{"formula": "Mg2Zn5O7", "sg": "Cm", "case": "V_{O}^0 defect (site 4 of 7), 28-atom supercell, referenced to the pure elements", "xc": "PBEsol", "defect formation enthalpy ΔHf [eV]": 4.24}
{"formula": "Sr3Sc2Cu2O5Se2", "sg": "I4/mmm", "xc": "PBEsol", "computed largest gap near EF [eV]": 1.562, "computed HOMO-LUMO energy gap ΔEHL [eV]": 1.562, "expt.": "band gap 2.9 eV"}